Simulation summary

MgO₄V₂ [I4₁/amd, no. 141]; vdW-DF-cx; density of states within about 0.4 eV of the Fermi energy: 0.622 states/eV per atom
GdIr₂KS₆ [P4/mmm, no. 123]; PBE; density of states within about 0.2 eV of the Fermi energy: 0.871 states/eV per atom; spin polarization around the Fermi energy: 2.38 %
Co₄MnNi₃ [P4̄m2, no. 115], under biaxial strain of +1.6% in the (100) plane; RPBE; density of states within about 0.2 eV of the Fermi energy: 1.078 states/eV per atom; spin polarization around the Fermi energy: -45.35 %; largest atomic spin magnetic moment: 2.962 μB
Cl₄Cs₂Hg [P2₁, no. 4], +1.6% equibiaxial strain in (010), other strain components zero; HSE06@PBE; calculated smallest direct gap: 4.335 eV
wurtzite AlP; PBE0; calculated smallest direct gap: 3.971 eV; vs observed: AlP (zincblende, F-43m): smallest direct gap 3.63 eV (4 K, optical)
KLaO₆Zr₂ [I4̄2m, no. 121]; PBE; lattice parameter a: 5.780 Å; unit-cell edge length c: 8.458 Å; mass density: 5.365 g cm⁻³; average nearest-neighbor distance: 2.216 Å; minimum first-shell distance around Zr: 2.113 Å; maximum distance from Zr to its first-shell neighbors: 2.114 Å
SnSeO5 [Pnma]; r2SCAN; atomic volume: 16 A^3/atom
HfTiSi2O8 [Pmmm]; SevenNet-0 (machine-learned potential); heat of formation: -2.8 eV atom⁻¹
antiferrodistortive O₃SrTi, under biaxial strain of -3% in the (001) plane; rigid-ion Morse (force field) (remark: doubtful; without LO-TO splitting); highest optical phonon frequency at Γ: 757 cm^-1; vs observed: unstrained O3SrTi (cubic perovskite, Pm-3m): highest zone-centre phonon 546.1 cm⁻¹ (single crystal, 300 K, FTIR reflectivity)
CdS [P6₃/mmc, no. 194]; PBEsol; energy relative to the P63mc phase: 128.4 meV/atom
argutite (GeO₂), relaxed from the Pnnm structure; GW (G₀W₀@PBE); calculated smallest direct gap: 3.263 eV; vs observed: band gap 4.68 eV (rutile, 10 K, optical absorption)
Dy4FeNi2Si12 [Pmm2]; PBE; lattice parameter a: 3.881 Å; unit-cell parameter b: 3.937 Å; unit-cell edge length c: 21.11 Å
Cd3Hg3Se2Te4 [P3m1]; PBEsol; heat of formation: -0.3 eV atom⁻¹
L12 AuCu₃, using the PdCu₃ cell parameters; PW91 (remark: without LO-TO splitting); highest optical phonon frequency at Γ: 261 cm^-1
ClMgNiP [I4̄m2, no. 119]; MACE-MPA-0 (machine-learned potential); atomic volume: 18 A^3/atom
Ba₄O₁₂SnZr₃ [Im3̄m, no. 229]; LDA; atomic volume: 14 A^3/atom